At the HSE06 level, LaAlH6 (space group Fm-3m) shows a density ρ of 2.239 g cm⁻³, an average nearest-neighbor distance of 1.791 Å, an a of 7.989 Å and a H-site bond distance averaged over the first neighbor shell of 1.722 Å. According to r²SCAN, Al2B (space group P-3m1) has a density ρ of 2.854 g cm⁻³, an average nearest-neighbor distance of 2.286 Å, an a of 2.941 Å, a c-axis lattice parameter of 10.06 Å and an Al-site bond distance averaged over the first neighbor shell of 2.712 Å. At the r²SCAN level, SiSn (space group P63mc) shows a density ρ of 4.480 g cm⁻³, an average nearest-neighbor distance of 2.601 Å, an a of 4.247 Å, a c-axis lattice parameter of 13.94 Å and a mean Sn-site bond distance (CN = 4) of 2.605 Å. According to rVV10, Hg3Sb2AsP3 (space group Cm) has a density ρ of 6.586 g cm⁻³, an average nearest-neighbor distance of 2.802 Å, an a of 6.371 Å, a cell parameter along the b axis of 11.04 Å, a cell angle beta (conventional cell) of 106.4 degrees and an average bond length from As to its 3 closest atoms of 2.411 Å. At the r²SCAN level, Hf2RuZn (space group Fm-3m) shows a density ρ of 12.47 g cm⁻³, an average nearest-neighbor distance of 2.829 Å, an a of 6.533 Å and a mean Zn-site bond distance (CN = 8) of 2.829 Å. According to PBEsol, Fe3Ni2 (space group I4/mmm) has a density ρ of 8.741 g cm⁻³, an average nearest-neighbor distance of 2.452 Å and an average bond length from Ni to its 8 closest atoms of 2.466 Å. According to r²SCAN, Sr4Te3S (space group Pm-3m) has a density ρ of 4.480 g cm⁻³, an average nearest-neighbor distance of 3.285 Å, an a of 6.571 Å, an average bond length from S to its 6 closest atoms of 3.285 Å and an average bond length from Te to its 6 closest atoms of 3.285 Å. According to r²SCAN, K2TeO4 (space group I4/mmm) has a density ρ of 4.310 g cm⁻³, an average nearest-neighbor distance of 2.129 Å, an a of 3.953 Å, a c-axis lattice parameter of 13.30 Å and a mean K-site bond distance (CN = 9) of 2.829 Å. At the r2SCAN+D3(BJ) level, VHfS4 (space group P-6m2) shows a density ρ of 4.972 g cm⁻³, an average nearest-neighbor distance of 2.465 Å, an a of 3.371 Å, a c-axis lattice parameter of 12.14 Å and a mean V-site bond distance (CN = 6) of 2.416 Å. At the r²SCAN level, monoclinic In2Ge2O7 shows a density ρ of 5.665 g cm⁻³, an average nearest-neighbor distance of 1.814 Å, an a of 6.701 Å, a cell parameter along the b axis of 8.824 Å, a c-axis lattice parameter of 4.944 Å and a cell angle beta (conventional cell) of 102.5 degrees. Measurements on it find a = 6.647, b = 8.773, c = 4.918 Å (300 K, X-ray diffraction, on the paper's own axes). At the r²SCAN level, BaMgAg2In2 (space group P-3m1) shows a density ρ of 6.309 g cm⁻³, an average nearest-neighbor distance of 2.969 Å, an a of 4.771 Å, a c-axis lattice parameter of 8.106 Å and a mean Ba-site bond distance (CN = 14) of 3.830 Å. At the r²SCAN level, MgYAg2 (space group Fm-3m) shows a density ρ of 6.477 g cm⁻³, an average nearest-neighbor distance of 3.014 Å, an a of 6.961 Å and a mean Ag-site bond distance (CN = 8) of 3.014 Å. At the r²SCAN level, VNi2Al (space group Fm-3m) shows a density ρ of 6.830 g cm⁻³, an average nearest-neighbor distance of 2.489 Å, an a of 5.748 Å and a mean V-site bond distance (CN = 8) of 2.489 Å. When VNi2Al (Fm-3m) is measured, a = 5.803 Å (experimental value quoted from da Rocha et al.). At the HSE06 level, AlGa3P2AsSb (space group Pmm2) shows a density ρ of 4.469 g cm⁻³, an average nearest-neighbor distance of 2.433 Å, an a of 4.019 Å, a cell parameter along the b axis of 8.046 Å, a c-axis lattice parameter of 5.685 Å and an average bond length from Ga to its 4 closest atoms of 2.475 Å. According to HSE06, AlAgSeS (space group P3m1) has a density ρ of 5.131 g cm⁻³, an average nearest-neighbor distance of 2.490 Å, an a of 3.623 Å, a c-axis lattice parameter of 21.00 Å and a mean Al-site bond distance (CN = 6) of 2.493 Å. At the r²SCAN level, ZrZnIn2 (space group P4/mmm) shows a density ρ of 8.019 g cm⁻³, an average nearest-neighbor distance of 3.043 Å, an a of 4.320 Å, a c-axis lattice parameter of 4.286 Å and a mean In-site bond distance (CN = 12) of 3.047 Å. At the r²SCAN level, Sn3InO (space group Pm-3m) (under biaxial strain of +2% in the (001) plane) shows a density ρ of 6.847 g cm⁻³, an average nearest-neighbor distance of 2.641 Å, a shortest Sn–neighbor distance in the first coordination shell of 2.396 Å, a first-shell Sn bond distance (max.) of 2.482 Å and a strain component in the direction normal to (001) of -1.545 %. According to r²SCAN, Ga3AlN2Sb2 (space group Pmm2) has a density ρ of 5.683 g cm⁻³, an average nearest-neighbor distance of 2.154 Å, an a of 3.258 Å, a cell parameter along the b axis of 4.008 Å, a c-axis lattice parameter of 11.36 Å and a mean N-site bond distance (CN = 4) of 2.027 Å. According to r²SCAN, Ru2CoPtNi2Al6 (space group I4mm) has a density ρ of 7.991 g cm⁻³, an average nearest-neighbor distance of 2.524 Å, an a of 4.220 Å, a c-axis lattice parameter of 17.16 Å, an average bond length from Pt to its 14 closest atoms of 2.740 Å and an average bond length from Co to its 14 closest atoms of 2.737 Å. At the HSE06 level, CaPdO3 (space group P63mc) shows a density ρ of 4.722 g cm⁻³, an average nearest-neighbor distance of 2.030 Å, an a of 5.465 Å, a c-axis lattice parameter of 5.288 Å and a mean Ca-site bond distance (CN = 9) of 2.725 Å. At the r2SCAN+rVV10 level, AuAlSe2 (space group P-4m2) shows a density ρ of 6.980 g cm⁻³, an average nearest-neighbor distance of 2.598 Å, an a of 4.005 Å, a c-axis lattice parameter of 5.664 Å and a mean Au-site bond distance (CN = 8) of 2.715 Å. At the PBEsol level, Ti2VNi (space group P4/mmm) shows a density ρ of 6.198 g cm⁻³, an average nearest-neighbor distance of 2.609 Å, an a of 3.004 Å, a c-axis lattice parameter of 6.096 Å and a mean V-site bond distance (CN = 14) of 2.794 Å. According to r²SCAN, Cd2Be4S3Se3 (space group P3m1) has a density ρ of 4.275 g cm⁻³, an average nearest-neighbor distance of 2.198 Å, an a of 3.757 Å, a c-axis lattice parameter of 18.88 Å and a mean Cd-site bond distance (CN = 4) of 2.508 Å. According to r²SCAN, Cu2HgPbSSe3 (space group Cm) has a density ρ of 6.764 g cm⁻³, an average nearest-neighbor distance of 2.413 Å, an a of 8.255 Å, a cell parameter along the b axis of 8.237 Å, a c-axis lattice parameter of 7.116 Å and a cell angle beta (conventional cell) of 125.3 degrees.